At the PET-OMAD-S (machine-learned potential) level, tetragonal V$_2$Ru$_3$Zn [P4/mmm] (-0.8% uniaxial strain along [001]) shows a volume of 13.1 Å³ per atom.
In experiments on unstrained SrSnO3 (perovskite, Pnma), the optical gap is 4.06 eV. At the r²SCAN level, orthorhombic strontium tin oxide [Cmcm] (+0.8% uniaxial strain along [100]) shows a theoretical electronic band gap of 3.06 eV.
At the optB88-vdW level, tetragonal Pb$_4$CdS$_3$Se$_2$ [I4mm] (remark: doubtful: the gap is so narrow that the bands may be inverted) shows a harmonic mean of the directional hole effective masses of 0.261 m_e.
According to RPA@r²SCAN, LiNbO3-type zinc metagermanate [R3c] has a formation energy from the elements of -1.77 eV/atom.
At the SevenNet-0 (machine-learned potential) level, monoclinic Zr$_2$RuGe [P2$_1$/m] shows an isotropic shear modulus μ (Hill approximation) of 23.70 GPa, a Young's modulus (Voigt–Reuss–Hill average) of 66.83 GPa, a Poisson's ratio (Voigt–Reuss–Hill average) of 0.410, a polycrystalline P-wave velocity of 4.465 km s⁻¹, an aggregate shear-wave velocity V$_S$ of 1.747 km s⁻¹ and a Debye temperature derived from elastic moduli of 220.8 K.
At the PET-MAD-S 1.6 (machine-learned potential) level, orthorhombic Ba$_2$Zn$_4$Al$_2$SiGe [Amm2] (-2.25% uniaxial strain along [001]) shows a lowest optical phonon frequency at Γ (imaginary shown as negative) of 37.16 1/cm.
According to PBEsol, orthorhombic Y$_3$Au$_2$ [Cmmm] has a formation energy from the elements of -0.65 eV/atom.
At the MS-B86bl level, tetragonal CaGa$_4$ [I4/mmm] shows a formation energy from the elements of -0.40 eV/atom.
According to r²SCAN0, rhombohedral Ga$_2$Al$_3$Sb$_5$ [R3m] has a theoretical E$_g$ (direct) of 2.001 eV.
According to MACE-MPA-0 (machine-learned potential), orthorhombic Li$_2$MgBr$_4$ [Cmmm] has a lowest optical phonon frequency at Γ (imaginary shown as negative) of 59.00 1/cm.
At the r²SCAN level, rhombohedral SnB$_2$TiO$_6$ [R-3] (+1.6% biaxial strain in the (11-20) plane, other dimensions held) shows a mean nearest-neighbour distance of 1.555 Å, a shortest B–neighbor distance in the first coordination shell of 1.377 Å and a longest B–neighbour distance in the first coordination sphere of 1.380 Å.
According to LDA, tetragonal Sr$_3$Sc$_2$O$_5$Te [P4/mmm] (remark: doubtful: it includes the strain energy of another functional's geometry) has a formation energy from the elements of -3.27 eV/atom.
At the r²SCAN+SOC level, Zn2PdPt3Si4 [C2] shows a formation energy from the elements of -0.48 eV/atom.
As measured, Ga0.25Al0.75As (alloy, F-43m) has a band gap of 2.0 eV (300 K, indirect, Schottky barrier photoresponse). According to DD-RSH-CAM, monoclinic GaAl$_3$As$_4$ [Cm] has a theoretical electronic band gap of 1.91 eV.
At the HSE06 level, FeAuF6 [R-3] (-0.8% biaxial strain in the (10-10) plane) shows a lowest optical phonon frequency at Γ (imaginary shown as negative) of 90.31 1/cm.
According to r²SCAN, Zr2Pt2AlSb [I-42d] (remark: doubtful) has a harmonic mean of the directional hole effective masses of 1.084 m_e.
At the PBEsol level, Cu2SiO4 [I-42d] (+1.6% biaxial strain in the (001) plane, other dimensions held) (remark: doubtful; without LO-TO splitting) shows a maximum zone-center phonon frequency (no LO-TO splitting) of 817 1/cm.
Measurements on unstrained VPt3 (phase not stated) find an ordered moment of 1 μB (for V, 1.7 K, atomically ordered). According to PBEsol, D022 VPt3 [I4/mmm] (-0.75% uniaxial strain along [110]) has a DOS near E$_F$ (about ±0.2 eV) of 0.926 states/eV per atom, an avg. Fermi velocity v$_F$ of 3.123 10⁵ m/s, a spin polarisation of the electronic states near the Fermi level of 25.95 %, a maximum atom-resolved spin moment of 0.520 μ_B, a strain energy of 0.877 meV atom⁻¹ and a uniaxial stress (tension positive) of -2.832 GPa.
In experiments on Sb2Se2Te (R3m), the volume is 28.79 Å³/atom (diffraction). According to rVV10, rhombohedral Sb$_2$Se$_2$Te [R-3m] has a volume of 30.0 Å³ per atom.
According to HSE12, Y2Rh3Ge [R-3m] has a volume of 17.5 Å³ per atom.
According to HISS, hexagonal ZnMg$_3$ [P-6m2] has a DOS near E$_F$ (about ±0.2 eV) of 0.305 states/eV per atom and an avg. Fermi velocity v$_F$ of 9.753 10⁵ m/s.
At the HSE06 level, AgCuSn [P-6m2] shows an elastic tensor component C$_{44}$ of -6.43 GPa.
At the HSE06 level, cubic CdThF$_6$ [Fm-3m] shows a formation energy from the elements of -3.53 eV/atom.
According to PBEsol, CaS3 [Aea2] (-2.25% biaxial strain in the (001) plane) (remark: without LO-TO splitting) has a maximum zone-center phonon frequency (no LO-TO splitting) of 478 1/cm.